crystal  space group  case  measured  method  remark  result
MnCu  P4/nmm  -  -  r2SCAN+rVV10  -  largest atomic magnetic moment 3.67 Bohr magnetons; saturation magnetization 0.00 T; abs((N_↑ − N_↓)/(N_↑ + N_↓)) at EF 0.0 %; lowest energy among non-FM spin configurations, referenced to FM -255 meV per magnetic atom
LiNi2FeO4  P4/mmm  -  -  r2SCAN  -  net magnetic moment μ 0.00 μ_B/atom
CoMnP  No. 62  -  -  PBE  -  volumetric mass density 7.11 g/cm3; decomposition energy (negative if stable) -77 meV/atom; energy of cohesion 4.77 eV/atom; DOS(EF) 0.28 per eV per atom
BeP2N4  P21/m  -  -  PBE  -  volumetric mass density 3.14 g/cm3; decomposition energy (negative if stable) 147 meV/atom; energy of cohesion 5.05 eV/atom
MoV2Ti  No. 216  -  -  PBE  -  E_form 0.00 eV/atom
TlMgGd  No. 194  -  -  PBE  -  E_form -0.31 eV/atom
Sc2Cs3Br9  No. 164  -  -  r2SCAN+rVV10  -  E_form -2.06 eV/atom
Cd2Pd3Zr  No. 164  (0001) surface  -  r2SCAN  -  E_vac − EF 4.19 eV
Pt3Y2Si  No. 2  no spin  -  r2SCAN  -  volume 19.2 Å³/atom
MoVInO7  No. 160  -  -  r2SCAN  -  volume 21.1 Å³/atom
K2NaFeF6  Fm-3m  -  -  r2SCAN+U  -  net magnetic moment μ 0.00 μ_B/atom
GaAgSeS  No. 24  -  -  PBE  -  volume 23.8 Å³/atom
Mg2Cu3Si  R-3m  -  -  PBE  -  volume 14.4 Å³/atom
Zr2MgH6  No. 164  -  -  r2SCAN  -  net magnetic moment μ 0.00 μ_B/atom
MoLa2O6  No. 164  -  MoLa2O6 (I-42m): volume = 14.85 Å³/atom (diffraction)  r2SCAN  -  volume 12.3 Å³/atom
YbCaAs  No. 139  -  -  r2SCAN+rVV10  the magnetic order is undecided  largest atomic magnetic moment 0.07 Bohr magnetons; saturation magnetization 0.01 T; abs((N_↑ − N_↓)/(N_↑ + N_↓)) at EF 67 %; lowest energy among non-FM spin configurations, referenced to FM 0.0 meV per magnetic atom
SnNa3RbO3  No. 148  -  -  r2SCAN  -  E_form -1.51 eV/atom
CoSbS3  Pnma  -  -  r2SCAN+rVV10  -  volume 18.4 Å³/atom
Cu5Sn2Te7  C2  -  -  r2SCAN+rVV10  -  volume 27.6 Å³/atom
SrEuC2O6  No. 148  -  -  r2SCAN+rVV10  -  calculated direct band gap 0.84 eV
HgTl2GeTe4  No. 121  -  volume = 30.85 Å³/atom (175 K, diffraction)  PBEsol, at 300 K with vibrations  -  mean atomic volume at room temperature from the PBEsol functional with lattice vibrations 31.02 Å³/atom
PbGe7Te8  R3m  -  -  r2SCAN+rVV10  -  volume 28.1 Å³/atom
PtVP  No. 62  -  -  PBE  -  net magnetic moment μ 0.00 μ_B/atom
magnesium metastannate  No. 12  -  MgSnO3 (phase not stated): optical gap = 3.38 eV (film, direct allowed, spray-deposited from 1:1 Mg:Sn solution, annealed at 500 C, Tauc plot)  r2SCANh  -  calculated Eg 3.36 eV
NbMnBa2O6  No. 225  -  -  r2SCAN  -  volume 13.3 Å³/atom
Ag3VO4  R3c  -  Ag3VO4 (C2/c): volume = 14.58 Å³/atom (100 K, diffraction)  r2SCAN  -  volume 14.3 Å³/atom
Mn6As2Se3  No. 160  -  -  HSE06  -  calculated direct band gap 1.90 eV
LiCr2O4  Pmc21  -  -  r2SCAN+U  -  net magnetic moment μ 0.71 μ_B/atom
iron(II) bromide  No. 166  -  FeBr2 (P-3m1): volume = 25.63 Å³/atom (293 K, diffraction)  r2SCAN+rVV10  -  volume 25.0 Å³/atom
CuMgGe  No. 129  -  -  r2SCAN  -  calculated Eg 0.00 eV
IrFeTi2Sb2  No. 160  -  -  r2SCAN  -  volume 18.6 Å³/atom
Mn2NiLi3O6  No. 5  -  -  r2SCAN+U  -  net magnetic moment μ 0.00 μ_B/atom